DFT-PBEsol gives tetragonal CrRe2O9 (P4/mmm) a D(E) averaged from about 0.4 eV below to about 0.4 eV above EF of 0.238 states/eV per atom.

PBE+D3(BJ) gives Mo4SSe7 (Cm) (+0.8% uniaxial strain along [010]) a direction-averaged hole mass mh (harmonic mean) of 0.880 m_e, a ΔE vs. the undeformed cell of 0.618 meV atom⁻¹ and a uniaxial normal stress (compression negative) of 1.385 GPa.

DFT-PBE gives monoclinic MnFeSb2O6 (Cm) a D(E) averaged from about 0.2 eV below to about 0.2 eV above EF of 0.332 states/eV per atom, a degree of spin polarisation around EF of -56.00 % and a max. atomic spin moment ms of 3.558 μB.

GW (G0W0 from PBE) predicts that tetragonal ordered Mg0.5Zn0.5O (P4/mmm) has a theoretical Eg of 2.90 eV. Experimentally, Mg0.5Zn0.5O (alloy, P63mc) has a band gap of 4.5 eV (film).

PET-MAD-S 1.6 (machine-learned potential) gives monoclinic Hf2TaCN2 (Pm) a volume of 11.5 Å3/atom.

DFT (LDA) predicts that orthorhombic Tl2InI3 (Cmmm) (pressurized to 3 GPa) has a volume of 30.5 Å3/atom.

PBE+D3 predicts that a sheet of SnO (+0.8% biaxial strain in its plane) (remark: without LO-TO splitting) has a maximum zone-center phonon frequency (no LO-TO splitting) of 547 cm⁻¹.

HSE06@PBE predicts that GeCO4 (Cc) (on the lattice of SnCO4) has a theoretical Eg (direct) of 4.868 eV.

DFT (LDA) gives D022 VAl3 (under biaxial strain of +3.6% in the (001) plane, other dimensions fixed) a D(E) averaged from about 0.2 eV below to about 0.2 eV above EF of 0.277 states/eV per atom, a mean magnitude of the group velocity on the Fermi surface of 1.886 10⁵ m/s, a ΔE vs. the undeformed cell of 36.31 meV atom⁻¹ and a mean in-plane stress (negative in compression) of 10.58 GPa.

DFT-r2SCAN gives tetragonal SrMn2BiO6 (I4mm) an a-axis lattice constant of 5.459 angstrom, a length of lattice vector c of 7.786 angstrom, a theoretical density of 7.193 g/cm^3, an average nearest-neighbor distance ⟨dNN⟩ of 2.030 angstrom, a shortest center-to-vertex distance in the Sr coordination polyhedron of 2.680 angstrom and a distance from strontium to the furthest atom in its first coordination sphere of 2.815 angstrom.

DFT-PBEsol gives Fe3Ni3O8 (Imm2) (-0.8% uniaxial strain along [001]) (remark: doubtful) a net magnetization of 0.43 μ_B/atom.

LAK predicts that rhombohedral GeSb2S4 (R3m) (+0.5% axial strain in the [0001] direction) has a theoretical Eg (direct) of 0.440 eV.